Benchmark for Cs2PbCl6 (Fm-3m)

Volume. In the lab it is 31.38 Å³/atom (diffraction) and 31.39 Å³/atom (diffraction). Calculations give 31.3 Å³/atom with PET-MAD-S 1.6+D3(BJ) (machine-learned potential), 30.92 Å³/atom with r2SCAN+rVV10 and 31.42 Å³/atom with PBEsol.

Lattice constant a. Experiment gives 10.44 Å (K2PtCl6 type (J1_1)). Calculations give 10.42 Å with PBEsol.